Simulation summary

crystal & symmetry & case & measured & method & mean atomic volume [Å^3/atom] \\
\hline
ZnSiO3 & R32 & +3.6% uniaxial strain along [0001] & unstrained ZnSiO3 (C2/c): volume = 11.05 Å³/atom (diffraction) & DFT (LDA) & 8.9 \\